DFT results

Task: estimate the BLYP result for diamond-cubic germanium (Fd-3m, cubic).
Answer: calculated band gap 0.0 eV

Q: What does r2SCAN give for 6H-ZnBa3Sb2O9?
A: The calculated band gap is 3.1 eV.

Q: What does optB88-vdW give for rock-salt thorium(IV) carbide (Fm-3m, cubic)?
A: The V/N is 19 A^3/atom.

Measurements on CoSi (P213) find a bulk modulus of 207 GPa.
Task: estimate the MS2 result for FeSi-type cobalt monosilicide.
Answer: B_0 245 GPa

When AgI (F-43m) is measured, a = 6.47 Å (cF8).
Q: What does PBE+D3 give for gamma-silver monoiodide?
A: The a-axis lattice constant is 6.503 Å.

Experiment gives CdCr2S4 (Fd-3m) a volume of 19.05 Å³/atom (diffraction).
Q: What does revTPSS give for cadmium thiochromite thiospinel?
A: The V/N is 19 A^3/atom.

Experiment gives BiSBr (Pnma) a volume of 26.00 Å³/atom (diffraction).
Task: estimate the optB86b-vdW result for demicheleite-(Br) (bismuth thiobromide) (Pnma, orthorhombic).
Answer: V/N 27 A^3/atom

Q: What does vdW-DF3-opt2 give for hexagonal holmium manganite (P63cm, hexagonal)?
A: The elastic stiffness constant C33 is 334 GPa, the elastic stiffness constant C44 is 94.1 GPa and the elastic stiffness constant C66 is 56.7 GPa.

Experimentally, ZnSO4·7H2O (P212121) has a formation enthalpy of -3077 kJ/mol for ZnSO4(H2O)7 (orthorhombic).
Q: What does PBE give for goslarite (ZnSO4·7H2O)?
A: The ΔE_f is -1.1 eV/atom.

Experimentally, Cs5P5Se12 (P-4) has a volume of 33.46 Å³/atom (292 K, diffraction).
Task: estimate the rev-vdW-DF2 result for Cs5P5Se12 (P-4).
Answer: V/N 33 A^3/atom

In experiments on FeCr2O4 (Fd-3m), the bulk modulus is 203.7 GPa (298 K, adiabatic).
Task: estimate the r²SCAN+rVV10 result for ferrous chromite (Fd-3m, cubic).
Answer: B_0 200 GPa

As measured, MnP4 (P-1) has a volume of 14.61 Å³/atom (diffraction).
Task: estimate the MS2 result for 2-manganese tetraphosphide.
Answer: V/N 14 A^3/atom